Simulation summary

Q: What does PET-MAD-S 1.6+D3(BJ) (machine-learned potential) give for rhombohedral ZnSnSe$_{2}$ (R3m, rhombohedral) (remark: without LO-TO splitting)?
A: The highest-frequency Γ mode without LO–TO splitting is 253 cm-1.

Task: estimate the r2SCAN meta-GGA result for a neutral silicon vacancy (V$_\text{Si}$) (site 3 of 5) in monoclinic ordered Si$_{0.5}$Ge$_{0.5}$ (Cm, monoclinic) (supercell of 30 atoms, under germanium-rich conditions) (remark: doubtful: it includes the strain energy of another functional's geometry).
Answer: formation energy E$_{f}$ 3.42 eV

Task: estimate the revPBE result for a zinc-blende CdTe(110) slab (F$\bar{4}$3m, cubic) (d$_{slab}$ = 7.0 Å).
Answer: valence band maximum below the vacuum level 5.11 eV
Experimentally, it has an ionisation energy of 5.78 eV ((110) face).

Q: What does HSE06 hybrid DFT give for Al5P2As3 (I-4m2)?
A: The theoretical band-gap energy is 2.10 eV.

Q: What does DFT (PBEsol) give for a neutral hafnium vacancy (V$_\text{Hf}$) (site 4 of 5) in orthorhombic ZrHf$_{7}$C$_{4}$N$_{4}$ (Fmm2, orthorhombic) (32-atom supercell)?
A: The mean radial shift ⟨Δr⟩ of the defect's first neighbours (negative if inward) is 0.106 Å and the maximum displacement of a host atom from its unrelaxed position is 0.119 Å.

Task: estimate the DFT (PBE) result for substitutional silicon on the antimony site (Si$_\text{Sb}$) (site 3 of 4) in a sheet of SnGeSb$_{4}$Se$_{8}$ (12.5% Si doping).
Answer: theoretical gap between the highest occupied and lowest unoccupied levels 0.000 eV

Task: estimate the r2SCAN meta-GGA result for the (010) surface of In2GaAlSb4 (Cm) (9.1 Å film).
Answer: valence band maximum below the vacuum level 4.87 eV

Q: What does HSE06@PBE give for a sheet of 6R-PbI$_{2}$ (2-layer-thick film)?
A: The electron affinity is 3.58 eV.

Task: estimate the PET-OMat-S (machine-learned potential) result for substitutional arsenic on the germanium site (As$_\text{Ge}$) (site 4 of 5) in trigonal ordered Ge$_{0.625}$Si$_{0.375}$ (P3m1, trigonal) (1 out of 45).
Answer: substitution energy 0.10 eV

Task: estimate the optB88-vdW result for monoclinic Bi$_{2}$Sb$_{2}$S$_{3}$Se$_{3}$ (Pm, monoclinic) (remark: doubtful: it includes the strain energy of another functional's geometry).
Answer: ΔH$_{f}$ -0.37 eV atom⁻¹

Q: What does RPBE+D3 give for monoclinic Mg$_{2}$GeSiN$_{4}$ (Pc, monoclinic)?
A: The hole effective mass (harmonic mean over directions) is 1.711 m0.

Q: What does DFT (PBEsol) give for substitutional cadmium on the gold site (Cd$_\text{Au}$) in A15 AuV$_{3}$ (1 out of 8)?
A: The cell parameter a is 4.814 Å, the average distance from the dopant site to its 12 nearest neighbors is 2.718 Å and the relative change in mean atomic volume is 0.530 %.

Q: What does rev-vdW-DF2 give for a sheet of monoclinic AlTlBr$_{4}$ (C2/m, monoclinic) (2-layer-thick film)?
A: The electron affinity is 4.06 eV.

Q: What does PBE+D3(BJ) give for a sheet of hexagonal NbSe$_{2}$ (P6$_{3}$/mmc, hexagonal) (3-layer-thick film)?
A: The cleavage energy is 0.59 J/m².

Q: What does HSEsol give for a sheet of GeS?
A: The valence band maximum below the vacuum level is 5.42 eV.

Task: estimate the TPSS result for substitutional zirconium on the hafnium site (Zr$_\text{Hf}$) (site 5 of 5) in orthorhombic TiHf$_{7}$C$_{4}$N$_{4}$ (Pmm2, orthorhombic) (1 out of 14).
Answer: average DOS within approximately ±0.4 eV of the Fermi level 0.194 states/eV per atom

Q: What does PET-OMat-S (machine-learned potential) give for a rhombohedral ordered AlP$_{0.5}$As$_{0.5}$(11$\bar{2}$0) slab (R3m, rhombohedral) (d$_{slab}$ = 6.0 Å)?
A: The γ$_{surf}$ is 0.82 J/m².

Task: estimate the PET-OMat-S (machine-learned potential) result for AuCuSn2 (P3m1).
Answer: second-order elastic constant C$_{44}$ 28.92 GPa and Voigt-Reuss-Hill Poisson ratio ν$_{VRH}$ 0.350

Q: What does B3LYP give for monoclinic AlInPAs (Pm, monoclinic)?
A: The theoretical band-gap energy is 2.17 eV.

Q: What does DFT-LDA give for MgV2O6 (C2/m) (remark: doubtful: it includes the strain energy of another functional's geometry)?
A: The ΔH$_{f}$ is -2.73 eV atom⁻¹.
As measured, it has a formation enthalpy of -2200 kJ/mol (298 K, Kubaschewski's thermochemical tables).

Task: estimate the DFT (PBEsol) result for an orthorhombic TiVO$_{4}$(010) slab (Cmmm, orthorhombic) (d$_{slab}$ = 6.5 Å).
Answer: γ$_{surf}$ 0.34 J/m²

Q: What does PBE+D3 give for a rhombohedral ZnSiPAs(11$\bar{2}$0) slab (R3m, rhombohedral) (d$_{slab}$ = 3.9 Å)?
A: The valence band maximum below the vacuum level is 4.92 eV.

Q: What does DFT (PBE) give for trigonal ordered Sn$_{0.375}$Si$_{0.625}$ (P3m1, trigonal)?
A: The average DOS within approximately ±0.4 eV of the Fermi level is 0.082 states/eV per atom.

Q: What does DFT (PBE) give for a rhombohedral ordered Cd$_{0.5}$Zn$_{0.5}$O(11$\bar{2}$0) slab (R3m, rhombohedral) (d$_{slab}$ = 6.9 Å)?
A: The valence band maximum below the vacuum level is 5.73 eV.